r²SCAN+rVV10 run on orthorhombic (oIII, Pca2_1) HfO₂ with 1.56% of its oxygen sites left vacant without charge compensation, (111) film at +2% biaxial strain, Hf32O63 cell finished: density = 10.314 g/cm³, effective polar phonon frequency = 291 cm-1
ωB97X-D3(BJ) run on gaseous SiCl3(Me-amd)⁻, doublet, anion of: trichloro(N,N'-dimethylacetamidinato)silane finished: smallest Cl-Si-N angle = 93 degrees, largest Cl-Si-N angle = 164 degrees, N-Si-N angle = 73 degrees
r2SCAN meta-GGA run on amorphous In-Ga-Zn-O (In:Ga:Zn = 1:3:2), O atom (bonded to 1 In and 2 Ga; 3.12 Å from the defect) at an O vacancy (charge +2; the missing O was bonded to 2 In and 2 Zn; nearest metals In at 2.0 Å, In at 2.2 Å, Zn at 2.7 Å, Zn at 3.2 Å and Zn at 3.7 Å) (remark: such values missed their lab check; a learned potential made the glass) finished: quadrupole coupling C_Q of ¹⁷O = 4.69 MHz, field-gradient asymmetry η = 0.57
r²SCAN ΔSCF on r²SCAN+rVV10 geometries run on β-Si3N4(0001) with 6.0 NH2 and 6.0 NH per nm², N atom (in C7H14HfN3; bonded to 2 C and Hf; accepting an H bond from N) of the adsorbed product of the step N-Hf(C5H5)(NMe2)2* + N2H4 → N-Hf(C5H5)(NMe2)(NHNH2)* + HNMe2 (earlier: HfCp(NMe2)3 binds at N-H and loses NMe2 as HNMe2), coverage 0.67 per nm² (remark: not checked against measurements; the product may have lower forms) finished: core-level N 1s binding-energy shift (relative to N bonded to 2 C and Hf in gaseous HfCp(NMe2)3) = -1.33 eV, initial-state part of the N 1s shift (relative to N bonded to 2 C and Hf in gaseous HfCp(NMe2)3) = -0.54 eV, final-state (screening) part of the N 1s shift (relative to N bonded to 2 C and Hf in gaseous HfCp(NMe2)3) = -0.79 eV
HSE06 on r²SCAN geometries run on amorphous InGaZnO4 (cooled at 3 K/ps), O atom (neighbours Ga at 1.80 Å (which has 3 O), Ga at 1.87 Å (4 O), In at 2.37 Å (5 O); 2.24 Å from the defect) at an O vacancy (charge +1; the missing O was bonded to 2 In, 1 Ga and 1 Zn; nearest metals Ga at 1.6 Å, Zn at 2.0 Å, In at 2.1 Å, In at 2.5 Å and Zn at 3.3 Å) (remark: not checked against measurements; a learned potential made the glass; this form is never the stable one in HSE06) finished: isotropic ¹⁷O hyperfine coupling = -36.9 MHz, principal ¹⁷O hyperfine value (smallest in size) = -24.6 MHz, principal ¹⁷O hyperfine value (middle in size) = -25.2 MHz, principal ¹⁷O hyperfine value (largest in size) = -60.8 MHz
B2GP-PLYP-D3(BJ)//ωB97X-D3(BJ) run on the gas-phase dissociative electron attachment e⁻ + GeH(OH) → Ge(OH) + H⁻ (remark: not checked against measurements) finished: thermochemical threshold energy at 0 K = 2.27 eV
DFT-LDA run on Ge-doped monoclinic ZrO₂ (P21/c, 12.5% of cation sites) with the dopants successively filling adjacent cation planes perpendicular to the a axis of the polar phase, stress-free, Zr28Ge4O64 cell (remark: not checked against measurements) finished: energy relative to the polar Pca21 phase = -22.1 meV per formula unit
ωB97M-V//ωB97X-D3(BJ) run on breakup of free HSCH₂CH₂SH⁺ into the SH⁺ fragment ion and its neutral partner CH₂CH₂SH, parent molecule: 1,2-ethanedithiol (remark: not checked against measurements) finished: dissociation energy at 0 K = 4.99 eV
r²SCAN+rVV10 run on single Co adatom on the Ru(0001) surface whose outermost layer is one-quarter Sn (remark: this method missed its lab check on metal adatoms; the slab's magnetism may be an artefact; the added element's arrangement is assumed) finished: adsorption energy from the free atom (negative if bound) = -3.662 eV
transition-state theory on r²SCAN+rVV10 run on bare TiN(100), bis(ethylcyclopentadienyl)ruthenium adsorbed on a full inhibitor layer of aniline (bound by aniline → C6H6N* + ½ H2; 4.5 per nm²), less one molecule per cell,, 1.78 nm² cell, gas at 10 Pa (remark: not checked against measurements; its electronic state is in doubt; with estimated vibrations) finished: log10 of the equilibrium fractional coverage by the intact molecule, ignoring reactions (250 °C) = -7.0
rev-vdW-DF2 run on vacancy–substitutional complex V_Se–Cr_W in a freestanding 2H-WSe₂ sheet (remark: its spin or shape changed in this method; a lower bound, as the guest's own compounds aren't counted; not checked against measurements) finished: formation energy when neutral (W-rich, with Cr from bcc Cr) = 2.34 eV, formation energy when neutral (Se-rich, with Cr from bcc Cr) = 1.60 eV
rev-vdW-DF2 run on Ni₃₁Si₁₂ (space group No. 150) finished: volume = 10.9 Å³ per atom; vs experiment: volume = 11.01 Å³/atom (diffraction)
r2SCAN meta-GGA run on cubic BP, Nᵢ, charge +1 finished: distance from N to B (the nearest B) = 1.41 Å, stretching force constant between N and B (the nearest B) = 31.2 eV/Å², distance from N to P (the 2 nearest P) = 1.70 Å, stretching force constant between N and P (the 2 nearest P) = 15.2 eV/Å²
DFT (PBEsol) run on tetragonal (P42/nmc) HfO2 with Al on 6.25% of the cation sites and compensating vacancies on 1.56% of the O sites, with the dopants filling adjacent cation planes in turn, normal to the polar phase's b axis, stress-free, Hf30Al2O63 cell (remark: the same calculation in r2SCAN+rVV10 missed its lab check; the tetragonal cell is distorted, and is tetragonal only on average; the cell is held, and may deform if free; linear only in small fields) finished: mean static permittivity (at fixed strain) = 41.5, lowest principal static permittivity (at fixed strain) = 21.1, middle principal static permittivity (at fixed strain) = 43.2, highest principal static permittivity (at fixed strain) = 60.3
DD-r²SCAN run on α-GaN, Wᵢ, net spin 1 μB at charge +1 and 0 μB at charge 0 (remark: the same atoms are lower as another defect; such values missed their lab check) finished: emission width at 0 K (hole capture at charge 0) = 0.35 eV
rev-vdW-DF2 run on CH₃N(CH₂)CHCH(CH₃)O adsorbed on the Si-terminated NiSi₂(111) surface finished: shortest bond from adsorbate C to surface Si = 2.00 Å, shortest bond from adsorbate O to surface Si = 1.68 Å, longest C-N bond length within the adsorbate = 1.46 Å, longest C-C bond length within the adsorbate = 1.55 Å, C-O bond length within the adsorbate = 1.43 Å